| Compound | Symmetry | Case | Method | Result | measured |
|---|---|---|---|---|---|
| gruzdevite (Hg3Cu6Sb4S12) | - | - | r²SCAN | magnetic moment 0.00 Bohr magnetons per atom | - |
| Zn2Si2O9B2 | #81 | - | r²SCAN+rVV10 | volumetric mass density 2.89 g/cm^3; energy above the convex hull of competing phases 118 meV atom⁻¹; atomization energy per atom 5.87 eV atom⁻¹ | - |
| RbPN2 | #122 | - | r²SCAN | formation enthalpy -0.64 eV atom⁻¹ | - |
| ScGaAl2 | P4/mmm | - | a learned potential, harmonic, on a structure that the potential relaxed and DFT didn't | lowest zone-center optical phonon frequency (MLIP, imaginary shown as negative) 156 cm-1; ω_max(Γ) (MLIP, no LO-TO splitting) 331 cm-1; lowest cell-doubling zone-boundary phonon frequency (MLIP, imaginary modes shown as negative) 83 cm-1; largest imaginary phonon frequency from a machine-learning potential (given as negative, 0 if none) 0 cm-1; highest phonon wavenumber calculated with a machine-learning force field 348 cm-1; average vibrational frequency calculated with a machine-learned force field 211 cm-1 | - |
| TaMgCsO4 | #33 | - | r²SCAN | formation enthalpy -2.83 eV atom⁻¹ | - |
| NaGaTi2O2 | P-6m2 | - | r²SCAN | volume 12.5 Å3/atom | - |
| BiBa2 | #139 | - | r²SCAN+rVV10 | formation enthalpy -1.01 eV atom⁻¹ | - |
| stannite Cu2ZnSiTe4 | I-42m | - | a calculation of effective masses (r²SCAN on HSE06's structure, without spin-orbit coupling) | lowest hole effective mass in any crystal direction 0.449 m_e; largest principal effective mass of holes 0.469 m_e; energy separation between the highest and second-highest valence bands at the VBM k-point 0.00 eV | - |
| YCuSeS | P3m1 | - | r²SCAN | formation enthalpy -1.52 eV atom⁻¹ | - |
| Sc3BN | Imm2 | - | r²SCAN | formation enthalpy -0.92 eV atom⁻¹ | - |
| H3B3O3 | #146 | - | r²SCAN+rVV10 | formation enthalpy -1.34 eV atom⁻¹ | H3B3O3 (boroxin): formation enthalpy = -1262 kJ/mol (298 K) |
| Bi2Sb | P-3m1 | - | r²SCAN, from the optical spectrum | free-carrier plasma frequency ωp 10.81 eV | - |
| RaPdAs2 | Cmcm | - | r²SCAN+rVV10 | volumetric mass density 8.23 g/cm^3; energy above the convex hull of competing phases -7 meV atom⁻¹; atomization energy per atom 3.90 eV atom⁻¹; N(EF) 0.30 per eV per atom | - |
| Sr2(SeO3)(TeO3) | P21/m | - | HSE06 | computed smallest direct gap 4.10 eV | - |
| 3R-ZrCl2 | - | temperature: 600, carriers: holes, doping: 20 | r²SCAN's bands with HSE06's correction to the gap (with spin-orbit coupling) | computed electronic band gap Eg with SOC included 1.35 eV | - |
| Ho2ScTaO7 | Imma | - | r²SCAN, of the electrons alone, at long wavelengths | refr. index 2.105; birefringence 0.039 | - |
| SnCu | #191 | - | GGA-PBE | volume 19.9 Å3/atom | SnCu (P63/mmc): volume = 19.33 Å³/atom (diffraction) |
| Ca2OF2 | #164 | - | r²SCAN | incompressibility 94 GPa | - |
| ScHgRbSe3 | #63 | - | an optimally tuned hybrid with spin-orbit coupling | computed VBM–CBM gap 2.46 eV | - |
| Pb2GaMg6 | #189 | - | r²SCAN | volumetric mass density 5.05 g/cm^3; energy above the convex hull of competing phases 28 meV atom⁻¹; atomization energy per atom 2.22 eV atom⁻¹; N(EF) 0.21 per eV per atom | - |
| ordered AuGa0.5Al1.5 | #115 | - | r²SCAN | volume 18.1 Å3/atom | - |
| Mo2SrO6 | #225 | - | r²SCAN | volumetric mass density 5.36 g/cm^3; energy above the convex hull of competing phases 74 meV atom⁻¹; atomization energy per atom 5.82 eV atom⁻¹; N(EF) 0.23 per eV per atom | - |
| Pd9SrAs2P3 | #194 | compare: mixture | RPBE | V0 (RPBE) 18.39 Å3/atom; formation energy computed using the RPBE functional -0.524 eV atom⁻¹ | - |
| Rh3Ti | #221 | - | r²SCAN | formation enthalpy -0.67 eV atom⁻¹ | - |
| NbMoSe4 | Pm | - | rev-vdW-DF2 | volumetric mass density 6.70 g/cm^3; energy above the convex hull of competing phases 8 meV atom⁻¹; N(EF) 0.56 per eV per atom | - |
| IBrCl | #14 | - | rev-vdW-DF2 | formation enthalpy -0.14 eV atom⁻¹ | - |
| CuI-V | - | - | optB86b-vdW | volumetric mass density 6.04 g/cm^3; energy above the convex hull of competing phases 31 meV atom⁻¹ | CuI (marshite, F-43m): density = 5.71 g/cm³ (X-ray density from cell) |
| WOCl4 | #79 | - | r²SCAN+D4 | magnetic moment 0.00 Bohr magnetons per atom | - |
| MnP-type RhSi | - | - | GGA-PBEsol | electrical resistivity of a square nanowire 8 nm wide at room temperature 41.2 μΩ·cm | - |
| CoH2 | #225 | - | r²SCAN | volume 5.6 Å3/atom | - |
| TiPN3 | #9 | - | r²SCAN | ion-clamped dielectric constant 6.31; minimum optical phonon frequency at q = 0 177 cm-1; highest optical phonon frequency for q → 0 including the nonanalytic term 1153 cm-1 | - |
| Hg2Th | #191 | - | r²SCAN | volumetric mass density 13.97 g/cm^3; energy above the convex hull of competing phases 28 meV atom⁻¹; atomization energy per atom 2.62 eV atom⁻¹; N(EF) 0.64 per eV per atom | - |